DFT results

## Al2Ga3N4P in R3m, no. 160
r2SCAN meta-GGA results
atomic volume: 12.5 Å³/atom

## Pb2ZnBeSb3P in P1, no. 1
r2SCAN meta-GGA results
atomic volume: 28.7 Å³/atom

## ZnN6 in P21/c, no. 14, biaxial ε_∥ = +1.5%, (100) plane
r2SCAN+D3(BJ) results
atomic volume: 13.7 Å³/atom

## Sn2ZrHfAs2 in P4mm, no. 99
HSE12s results
atomic volume: 21.4 Å³/atom

## indium(II) telluride (InTe) in Pnnm, no. 58
DFT-LDA results
atomic volume: 29.5 Å³/atom
measured: InTe (Fm-3m): volume = 29.22 Å³/atom (diffraction)

## Au2MoZr3 in P4/mmm, no. 123
r2SCAN meta-GGA results
atomic volume: 19.5 Å³/atom

## Zn2Ba3As4 in C2/m, no. 12
MACE-MPA-0 (machine-learned potential) results
atomic volume: 28.7 Å³/atom
measured: volume = 28.08 Å³/atom (296 K, diffraction)

## VNiSi in C2/m
r2SCAN meta-GGA results
atomic volume: 12.1 Å³/atom

## Hg2ZnSeTe2 in Imm2, -3.6% uniaxial strain along [100]
HSE06 hybrid DFT results
atomic volume: 30.6 Å³/atom

## InAgLaMg in F-43m, no. 216
DFT-LDA results
atomic volume: 23.2 Å³/atom

## B3N2As in I-4m2, no. 119
r2SCAN meta-GGA results
atomic volume: 8.2 Å³/atom

## Zn2InAl2 in I4/mmm
DFT (PBEsol) results
atomic volume: 18.1 Å³/atom

## BeGeSb2 in I-42d, no. 122
rMS-RPBEl results
atomic volume: 25.9 Å³/atom

## Cu3SbTe2S2 in Cmm2, no. 35
SevenNet-0 (machine-learned potential) results
remark: doubtful: it relaxed to a cell whose proportions differ from the given one's by over 8%
atomic volume: 24.0 Å³/atom

## SrCa3Zn2 in P4/mmm
r2SCAN meta-GGA results
atomic volume: 32.0 Å³/atom

## strontium pyroantimonate weberite, biaxial ε_∥ = -1.6%, (001) plane
DFT (PBEsol) results
atomic volume: 13.3 Å³/atom